First-principles data

| crystal | space group | case | theory | result | experiment |
|---|---|---|---|---|---|
| HfZr$_4$NbN$_6$ | Cm, #8 | +3% biaxial strain in the (001) plane, other dimensions held | DFT (PBEsol) | electronic DOS in a window of about ±0.4 eV centered on the Fermi energy 0.372 states/eV per atom; strain energy per atom 40.58 meV per atom; average in-plane normal stress (+ tensile, − compressive) 17.64 GPa | - |
| Cs$_2$SnICl$_5$ | I4mm, #107 | - | DFT (PBE) | conduction-band effective mass 0.55 m₀ | - |
| SnSiO4 | Cmmm | at 4 GPa | DFT (PBE) | cell length a 6.288 Å; b 6.455 Å; lattice constant c 2.963 Å; ρ$_{calc}$ 5.820 g cm⁻³; average nearest-neighbor distance ⟨d$_{NN}$⟩ 1.843 Å; shortest bond length from Sn to its first coordination sphere 2.026 Å | - |
| K2PdC2 | P-3m1 | +1.2% uniaxial strain along [0001] | DFT (PBE) | computed minimum vertical band gap 1.504 eV | unstrained K2PdC2 (P-3m1): smallest direct gap 2.55 eV (powder, diffuse reflectance) |